Computed values

Within MS-B86bl, InAlPt (P4/mmm) (2/2 SL) is found to have an atomic volume of 19.5 Å³/atom.
Within PET-OMat-S (machine-learned potential), Ti2CoSb (P21/m) is found to have an atomic volume of 17.2 Å³/atom.
Ta4Mn3Fe (Pmmm) was studied in PET-OMat-S (machine-learned potential), where its atomic volume equals 14.3 Å³/atom.
Within vdW-DF3-opt1, SnInCu6 (P4/mmm) (1/1 SL) is found to have an atomic volume of 13.8 Å³/atom.
Experimentally, Sn (I41/amd) has a volume of 27.05 Å³/atom (diffraction). Within HSE, hcp Sn (P63/mmc) is found to have an atomic volume of 26.9 Å³/atom.
Al3CuPt4 (Pmmm) was studied in r²SCAN, where its atomic volume equals 14.0 Å³/atom.
Within GGA-PBEsol, InCuCoCr (P4/mmm) (2/2 SL) is found to have an atomic volume of 13.5 Å³/atom.
Within r²SCAN, Al2Au2Ni2ZrHf (P3m1) (1/1 SL) is found to have an atomic volume of 16.3 Å³/atom.
Within r²SCAN, Rh5Cr (P4/mmm) is found to have an atomic volume of 13.4 Å³/atom.
Within HSE, CoRhW2 (P4/mmm) is found to have an atomic volume of 13.6 Å³/atom.
AlCdZnRh4Ti (P4/mmm) (3/3 SL) was studied in GGA-PBEsol, where its atomic volume equals 14.1 Å³/atom.
Within PET-OMAD-S (machine-learned potential), TiTaCN (C2/m) is found to have an atomic volume of 10.2 Å³/atom.
Within SevenNet-0 (machine-learned potential), Ni3Cu3Pt2Co4 (Pmc21) (2/2 SL) is found to have an atomic volume of 12.1 Å³/atom.
Within GGA-PBEsol, Sn3InAlSr2 (C2/m) (2/2 SL) is found to have an atomic volume of 28.0 Å³/atom.
Experiment gives CV2 (Pbcn) a volume of 10.99 Å³/atom (diffraction). Within AM05, CV2 (P-3m1) is found to have an atomic volume of 10.6 Å³/atom.
LaCuAuGaGe (P-4m2) (2 + 2 superlattice) was studied in PET-MAD-S 1.6 (machine-learned potential), where its atomic volume equals 19.4 Å³/atom.
Within GGA-PBEsol, AgCuCo4 (P4/mmm) (1/1 SL) is found to have an atomic volume of 11.7 Å³/atom.
Within GGA-PBEsol, Y2SeSF2 (P2/m) (1 + 1 superlattice) is found to have an atomic volume of 19.8 Å³/atom.
Within GGA-PBEsol, PtSnZr2 (C2/m) (2/2 SL) is found to have an atomic volume of 20.7 Å³/atom.
Within PET-MAD-S 1.6 (machine-learned potential), TiPbS3 (Pm-3m) is found to have an atomic volume of 21.6 Å³/atom.
When W2B (I4/mcm) is measured, the volume is 12.26 Å³/atom (diffraction). tungsten hemiboride (W2B) (Pbcn) was studied in GGA-PBEsol, where its atomic volume equals 12.9 Å³/atom.
Within r²SCAN, Nb6InSn (Pm-3) (1 + 1 superlattice) is found to have an atomic volume of 18.6 Å³/atom.
SnV2Sb (Pmma) (2/2 SL) was studied in GGA-PBEsol, where its atomic volume equals 19.1 Å³/atom.
Within GGA-PBEsol, RhMn3Ti2Zr2 (P4mm) (2/2 SL) is found to have an atomic volume of 14.5 Å³/atom.